Task: estimate the HSE06@PBE result for AgBiSeTe (space group R3m).
Answer: theoretical band gap 1.24 eV

Task: estimate the GGA-PBE result for AlN₂Y (space group P4/mmm, no. 123).
Answer: theoretical band gap 0.33 eV

When unstrained N4Si3 (amorphous) is measured, the band gap is 5.0 eV (approximate value).
Q: What does HSE06@PBE give for β-N₄Si₃ (+2% biaxial strain in the (0001) plane, other dimensions held)?
A: The theoretical band gap is 5.69 eV.

Q: What does r²SCAN give for Ag₃Pt (space group Pm3̄m, no. 221) (+2.25% biaxial strain in the (001) plane, other dimensions held)?
A: The theoretical band gap is 0.00 eV.

In the lab, PbSnO3 (Fd-3m) at ambient pressure shows a band gap of 2.8 eV (powder, UV-vis diffuse reflectance).
Q: What does HSE06@PBE give for PbSnO3 (space group Pm-3m) (at 10 GPa)?
A: The theoretical band gap is 3.66 eV.

Experimentally, HfO4Ti (orthorhombic, Pbcn) has an optical gap of 3.42 eV (nanostructure, nanocrystalline sputtered film, allowed indirect transition, optical transmission).
Task: estimate the HSE result for HfO₄Ti (space group I4̄m2, no. 119) (-2.4% biaxial strain in the (001) plane).
Answer: theoretical band gap 4.04 eV

Q: What does GGA-PBE give for NbO₆ScSr₂ (space group Amm2, no. 38)?
A: The theoretical band gap is 1.50 eV.

Q: What does mBJ give for Ba₂O₉SnSrTi₂ (space group Cmmm, no. 65)?
A: The theoretical band gap is 3.12 eV.

When MoSSe (P3m1) is measured, the band gap is 1.96 eV (film, 1 layer, 13 K, scanning tunnelling spectroscopy).
Q: What does HSE06@PBE give for MoSSe (space group Cm, no. 8)?
A: The theoretical band gap is 1.18 eV.

Task: estimate the vdW-DF-cx result for BCaNSi (space group P4/nmm, no. 129).
Answer: theoretical band gap 0.00 eV

Q: What does LDA give for GeSi₉ (space group R3m, no. 160)?
A: The theoretical band gap is 0.44 eV.

Task: estimate the PBE0@PBE result for Br₂Li₄Se₂Sr (space group P4/mmm, no. 123) (on the lattice of Li4SrSe2I2).
Answer: theoretical band gap 4.29 eV

Q: What does LDA give for S₃TeZr₂ (space group Pmn2₁, no. 31) (-3% biaxial strain in the (010) plane)?
A: The theoretical band gap is 0.00 eV.

Q: What does HSE give for As₂Cu₃I₂Ta (space group Cmm2, no. 35) (+1.5% biaxial strain in the (010) plane, other dimensions held)?
A: The theoretical band gap is 1.12 eV.

Q: What does GGA-PBEsol give for H2CdTiO4 (space group Pm)?
A: The theoretical band gap is 2.41 eV.

Q: What does GW (G0W0@PBE) give for AlGaN₂ (space group P3m1, no. 156) (+3% biaxial strain in the (0001) plane)?
A: The theoretical band gap is 3.82 eV.

Task: estimate the PBE+D4 result for BrHg₂P (space group R3m, no. 160) (+3% biaxial strain in the (0001) plane).
Answer: theoretical band gap 0.00 eV

Task: estimate the GGA-PBE result for GeO₆Pb₂Zr (space group Amm2, no. 38) (-2.4% biaxial strain in the (100) plane).
Answer: theoretical band gap 2.27 eV

Task: estimate the GGA-PBE result for Pt2Au2CdGe (space group P-6m2) (on the lattice of Ni2Au2CdGe).
Answer: theoretical band gap 0.00 eV

When Si0.5Ge0.5 (alloy, amorphous) is measured, the optical gap is 1.45 eV (film, hydrogenated a-Si,Ge:H, about 50 at.% Ge, glow discharge, Tauc plot).
Q: What does GFN1-xTB (tight binding) give for GeSi (space group Cm, no. 8) (-1.5% uniaxial strain along [100]) (remark: doubtful: the gap is so narrow that the bands may be crossed or inverted)?
A: The theoretical band gap is 0.12 eV.

Task: estimate the PBE0@PBE result for a sheet of Hf2Se3S.
Answer: theoretical band gap 1.98 eV

Q: What does GGA-PBE give for CaIrOS₂ (space group Cmcm, no. 63) (at 7.5 GPa)?
A: The theoretical band gap is 0.00 eV.

Q: What does r²SCAN give for AlV₂ (space group P4₂/mnm, no. 136) (-2.4% biaxial strain in the (001) plane)?
A: The theoretical band gap is 0.00 eV.

Q: What does HSE06@PBE give for Sr2HfSnO6 (space group I4/m) (+3% biaxial strain in the (001) plane, other dimensions held)?
A: The theoretical band gap is 5.31 eV.

Task: estimate the HSE result for Ga₂KNaTe₄ (space group I422, no. 97).
Answer: theoretical band gap 1.08 eV

Task: estimate the LDA result for LiNbO₆SrZr (space group F4̄3m, no. 216).
Answer: theoretical band gap 2.30 eV

Q: What does r²SCAN give for CaS₄Ti₂ (space group P2/m, no. 10)?
A: The theoretical band gap is 0.00 eV.

Task: estimate the r²SCAN result for Al₂LaLuO₆ (space group I4̄2m, no. 121).
Answer: theoretical band gap 4.38 eV

Q: What does r²SCAN give for O₉Pb₃Ti₂Zr (space group P4/mmm, no. 123)?
A: The theoretical band gap is 1.96 eV.

Task: estimate the GGA-PBE result for CaGa2As2 (space group R-3m) (on the lattice of CaGa2Sb2).
Answer: theoretical band gap 0.00 eV

Task: estimate the GGA-PBE result for B₂InN₇Sc₄ (space group Cm, no. 8) (+1% biaxial strain in the (001) plane).
Answer: theoretical band gap 1.02 eV

Q: What does HSE06@PBE give for SrCaHf2O6 (space group I-42m) (-3.6% biaxial strain in the (001) plane)?
A: The theoretical band gap is 6.02 eV.